DFT results

Compound & Space group & Functional & Result & measured \\
\hline
LiZnP & F-43m & PBEsol & lattice parameter a 5.671 Å & a = 5.756 Å (powder) \\
Mn5Si3-type Y5Si3 & - & RPBE & lattice parameter a 8.511 Å; length of lattice vector c 6.446 Å & a = 8.403, c = 6.303 Å \\